TlGaTe2 (R-3m); LDA; calculated band-gap energy: 0.00 eV; vs measured: TlGaTe2 (I4/mcm): band gap = 1.2 eV (indirect)
GeBi2Sb2Te7 (P3m1); LDA (VWN); calculated band-gap energy: 0.22 eV
K2TaNbO6 (Amm2); PBEsol; calculated band-gap energy: 1.78 eV; vs measured: KTa0.5Nb0.5O3 (alloy): band gap = 3.6 eV
α-SnSe (Pnma), +1.2% biaxial strain in the (100) plane; PBE0@PBE (remark: doubtful: the step to a band edge, which was taken from another method's bands, may not hold here); calculated band-gap energy: 1.67 eV; vs measured: unstrained SnSe (orthorhombic alpha-SnSe, Pnma): band gap = 0.96 eV (single crystal, 300 K)
SnGeSi6 (Cm), Cm chemical order, 67% hetero-pairs; r2SCAN0; calculated band-gap energy: 1.57 eV
Ti2Co3Al3 (P-4m2); PBE; calculated band-gap energy: 0.00 eV
CuAu-ordered GaAlAs2 (P-4m2), -1% [001] uniaxial strain; HSE06@PBE; calculated band-gap energy: 1.82 eV
InNbO2S2 (P21), +1.6% equibiaxial strain in (001), other strain components zero; PBEsol; calculated band-gap energy: 1.46 eV
WMoTe4, 2D slab, in-plane εxx = εyy = +1%; RPBE; calculated band-gap energy: 1.09 eV
YScIn2N4 (Cm), -1% biaxial strain in the (100) plane; PBEsol; calculated band-gap energy: 1.19 eV
BiPF10 (P-1), +3% equibiaxial strain in (010), other strain components zero; HSE06@PBE; calculated band-gap energy: 3.89 eV
HfZrSi2O8 (Pmmm), fixed HfZrGe2O8 cell; optB88-vdW; calculated band-gap energy: 1.49 eV
elpasolite Cs2LiYCl6 (Fm-3m), at 1.5 GPa; LDA (VWN); calculated band-gap energy: 4.71 eV; vs measured: Cs2LiYCl6 (Fm-3m) at ambient pressure: band gap = 7.5 eV (estimate from optical spectroscopy)
Ti2ZrMoC4 (C2/m), (001) biaxial strain, ε = +1.5%; PBEsol; calculated band-gap energy: 0.00 eV
LaSO (Cmce), (001) biaxial strain, ε = -2.25%; HSE06@PBE; calculated band-gap energy: 2.62 eV; vs measured: LaSO (Cmce): optical gap = 2.56 eV (the onset of absorption within the sulphur pairs, at an unstated temperature, by diffuse reflectance, on a powder)
FeNiO2 (C2/m), (100) biaxial strain, ε = +2%; revPBE; calculated band-gap energy: 0.00 eV
KGaSnO4 (P63); HSE06@PBE; calculated band-gap energy: 4.02 eV
zinc-blende CdS (F-43m); optB88-vdW; calculated band-gap energy: 1.07 eV; vs measured: band gap = 2.42 eV (sphalerite, 298 K)
Zr2CN (P4/mmm), (100) biaxial strain, ε = +3%; LDA; calculated band-gap energy: 0.00 eV
BeCl2 (P-3m1), -1.6% [1-100] uniaxial strain; HSE06@PBE; calculated band-gap energy: 7.06 eV
BaMn2As2 (I4/mmm), ISPIN = 1; AM05; calculated band-gap energy: 0.00 eV; vs measured: BaMn2As2 (I4/mmm): band gap = 0.86 eV (single crystal, infrared transmission)
HfTiGeSi3 (C2), -1% [100] uniaxial strain; r2SCAN; calculated band-gap energy: 0.00 eV
RbAgF3 (Pm-3m), starting from the I4/mcm structure; PBE+D3(BJ); calculated band-gap energy: 0.00 eV
SnSi5Ge6 (Pmm2); PBEsol; calculated band-gap energy: 0.15 eV
Mo4Te7S (Cm); GLLB-SC; calculated band-gap energy: 0.90 eV
AuSn8Sb (C222), (001) biaxial strain, ε = -0.8%; r2SCAN; calculated band-gap energy: 0.00 eV
CdHgZr2S6 (R32), (0001) biaxial strain, ε = -1.6%; PBE0@PBE; calculated band-gap energy: 2.61 eV
HgTe (P3221), at 0.5 GPa; GW (G0W0 from PBE); calculated band-gap energy: 0.97 eV; vs measured: HgTe (zincblende, F-43m) at ambient pressure: band gap = 0.0 eV (298 K, zero-gap, direct)
Tl2SiF6 (Fm-3m), -3% biaxial strain in the (111) plane; HSE06@PBE; calculated band-gap energy: 5.98 eV
HfTaSe4 (C2/m), (001) biaxial strain, ε = -2%; LDA; calculated band-gap energy: 0.00 eV
LiCuBr2 (P-4m2), (001) biaxial strain, ε = -1.5%; GW (G0W0 from PBE); calculated band-gap energy: 3.16 eV
Sc2GaAlN4 (Pmm2); HSE06; calculated band-gap energy: 2.53 eV